Simulation summary

* monoclinic Tl₂YSb₄O₁₂Cl in Cm: r²SCAN+rVV10 atomic volume 14 Å³ per atom
* Hg26O25(O3) in C2: HSE06 atomic volume 18 Å³ per atom
* orthorhombic Sr₃ONF in Pnma: HSE06 atomic volume 18 Å³ per atom
* monoclinic hafnium titanium nitride HfTi₄N in C2/c: r²SCAN atomic volume 16 Å³ per atom
* rhombohedral Re₄As₆S₃ in R3m: r²SCAN+rVV10 atomic volume 19 Å³ per atom
* trigonal lanthanum aluminum nitride La₁₆Al₇N₁₂ in P-3m1: LDA atomic volume 19 Å³ per atom
* monoclinic titanium vanadium selenide TiVSe₄ in P2/m: r²SCAN+rVV10 atomic volume 21 Å³ per atom
* rhombohedral perovskite potassium niobate: r²SCAN atomic volume 13 Å³ per atom [experiment: KNbO3 (P4mm): volume 12.98 Å³/atom (diffraction)]
* tetragonal Sc₂O₂Te in I4/mmm: r²SCAN atomic volume 16 Å³ per atom
* monoclinic Bi₃Sb₂Br₂F₁₃ in Cc: r²SCAN+D4 atomic volume 16 Å³ per atom
* ScHSe in P-6m2: PBEsol atomic volume 13 Å³ per atom
* cubic calcium scandium silicate in Ia-3d: HSE06 atomic volume 11 Å³ per atom [experiment: volume 11.49 Å³/atom (diffraction)]
* KNaMgSnSe4 in I-4: r²SCAN+rVV10 atomic volume 29 Å³ per atom
* monoclinic CsMg₄SbTe₃ in P2₁: optB86b-vdW atomic volume 34 Å³ per atom
* orthorhombic ReOsSi₂P in Pbcn: r²SCAN atomic volume 14 Å³ per atom
* monoclinic tin silicide SnSi₉ in P2/c: r²SCAN+rVV10 atomic volume 21 Å³ per atom